First-principles data

Calculations on Ti₂HfPb₃O₉ (space group Cmmm) (under 4 GPa) with MACE-MPA-0+D3(BJ) (machine-learned potential) yield a volume of 12.7 Å³ per atom.
Calculations on BaK₂Si₄ (space group Ima2) (ε_biax = +1.5% in the (001) plane, all other strains zero) with DFT-PBE yield a mean distance to the nearest neighbour of 2.821 Å, a shortest distance from Si to its first shell of neighbours of 2.412 Å and a longest distance from Si to its first shell of neighbours of 2.468 Å.
With DFT (LDA), we obtain for MoTiS₄ (space group P6̄m2) a volume of 17.2 Å³ per atom.
With DFT-PBE, we obtain for PtK₂C₂ (space group P3̄m1) (shear strain of +1.8% between the [112̄0] and [11̄00] directions) a lowest optical phonon at the zone centre (negative if imaginary) of 51.74 cm⁻¹.
Calculations on Al₂TiHf₃C₂ (space group P3̄m1) (ordered, space group P3̄m1, 0% unlike pairs) with PET-MAD-S 1.6 (machine-learned potential) yield a formation energy of -0.79 eV per atom.
Calculations on ReMo (space group R3̄m) (under 16 GPa) with DFT-r2SCAN yield a density of states within about 0.2 eV of the Fermi level of 0.789 states/eV per atom and a mean Fermi velocity of 7.054 10⁵ m/s.
Calculations on gamma titanium monoaluminide with SCAN yield a density of states within about 0.2 eV of the Fermi level of 0.770 states/eV per atom and a mean Fermi velocity of 4.147 10⁵ m/s.
Calculations on a free-standing 2D crystal of BiSbSeTe₂ (+0.8% in-plane uniaxial strain perpendicular to the shortest lattice vector) with DFT-PBEsol (remark: doubtful: the k-points may have missed a band edge, or a crossing of bands) yield a calculated band gap of 0.65 eV.
Calculations on Li2TaNbO6 (space group R-3) with HSE06@PBE yield a calculated band gap of 4.72 eV.
Calculations on epsilon-FeSi (space group P213) (+2.4% uniaxial strain along [001]) with DFT-PBEsol yield a volume of 10.9 Å³ per atom.
Calculations on PbCsI₂Br (space group Pmmm) (starting symmetry: Pmmm) with revPBE+D3(BJ) yield a formation energy of -1.40 eV per atom.
With revPBE, we obtain for a sheet of NbSe2 (+1.2% uniaxial strain in its plane, at right angles to a shortest lattice vector) a density of states within about 0.2 eV of the Fermi level of 0.932 states/eV per atom, an energy relative to the unstrained cell of 1.122 meV/atom and a uniaxial stress, positive in tension of 0.891 N/m.
Calculations on Hf2TiVO8 (space group Cm) (-2% biaxial strain in the (100) plane) with SevenNet-0 (machine-learned potential) yield a volume of 13.1 Å³ per atom.
With PET-OMat-S (machine-learned potential), we obtain for a free-standing 2D crystal of gallium(III) antimonide a lowest optical phonon at the zone centre (negative if imaginary) of -97.29 cm⁻¹.
With MS2, we obtain for Al₃P₂As (space group I4̄m2) a hole mass (harmonic mean over directions) of 0.354 m_e.
With EAM (force field), we obtain for alpha-titanium (space group P6₃/mmc) a volume of 17.9 Å³ per atom. As measured, it has a volume of 17.64 Å³/atom (diffraction).
Calculations on orthorhombic barium metatitanate with SCAN yield an electron effective mass of 0.75 electron masses. Experimentally, BaTiO3 (P4mm) has an electron mass of 6.5 m_e (n-type).
With DFT-PBEsol, we obtain for baddeleyite-type NbNO (space group P21/c) (+3% biaxial strain in the (001) plane, other dimensions held) (remark: doubtful) a hole mass (harmonic mean over directions) of 1.145 m_e.
Calculations on LiBeAs (space group P4/nmm) (+2.25% biaxial strain in the (110) plane, other dimensions held) with PBEsol+D3(BJ) (remark: without LO-TO splitting) yield a highest zone-center phonon of 568 cm⁻¹.
Calculations on AlCuCo₂ (space group P4/mmm) with EAM (force field) yield a lowest optical phonon at the zone centre (negative if imaginary) of 176.7 cm⁻¹.
Calculations on a free-standing 2D crystal of cadmium dichloride with WC yield a mean in-plane Young's modulus of the sheet of 27.50 N/m.
Calculations on ordered Cd₀.₂₅Zn₀.₇₅O (space group R3m) with TPSS (remark: doubtful: it includes the strain energy of another functional's geometry) yield a formation energy of -1.28 eV per atom.
With PW91, we obtain for monostrontium ruthenate (space group Imma) a magnetic moment of 0.38 μB per atom. In experiments on SrRuO3 (orthorhombic), the saturation moment per atom is 0.28 μB (low temperature).
Calculations on Pd₂PtCoSi₄ (space group Pm) (+1% uniaxial strain parallel to [010]) with DFT (LDA) yield a calculated band gap of 0.00 eV.
With HSE06@PBE, we obtain for ordered WS₁.₇₅Se₀.₂₅ (space group Pm) a calculated band gap of 1.31 eV.
Calculations on Zr₃CN₂ (space group Immm) (shear strain of +3.6% between the [001] and [010] directions) with DFT-r2SCAN yield a density of states within about 0.2 eV of the Fermi level of 0.274 states/eV per atom, an energy relative to the unstrained cell of 7.938 meV/atom and a shear stress of 5.689 GPa.
With DFT-r2SCAN, we obtain for ordered CdSe₀.₅Te₀.₅ (space group R3m) a volume of 32.0 Å³ per atom.
With DFT-r2SCAN, we obtain for zincblende mercury(II) telluride (under 4 GPa) (remark: without LO-TO splitting) a highest zone-center phonon of 123 cm⁻¹. Experimentally, HgTe (zinc blende, F-43m) has a highest zone-centre phonon of 116 cm⁻¹ (film, 1.5 K, resonant Raman scattering).
With PET-OMat-S (machine-learned potential), we obtain for L12 AgCu₃ (space group Pm3̄m) (-1% equibiaxial strain in (001)) a volume of 13.2 Å³ per atom.
Calculations on PbTiCSn (space group P3m1) with vdW-DF-cx yield a density of states within about 0.4 eV of the Fermi level of 0.598 states/eV per atom.
With DFT-r2SCAN, we obtain for Zn₃Pt₃Ge₂ (space group Pm) (remark: doubtful: it relaxed to a cell whose proportions differ from the given one's by over 8%) a volume of 16.0 Å³ per atom.
With DFT-PBEsol, we obtain for InFeCo₂ (space group P4/mmm) a magnetic moment of 1.29 μB per atom.